Compound	Symmetry	Theory	Volume [Å³/atom]	lab value
SrGaSn	P63/mmc	r²SCAN+rVV10	27.9	volume = 27.91 Å³/atom (diffraction)
CaAg2O4	I41/a	r2SCAN	12.7	-
Ba6SnNb4O18	R-3m	r2SCAN	14.4	-
Ag8Cd16Al7SbS32	I-42m	HSEsol	23.0	-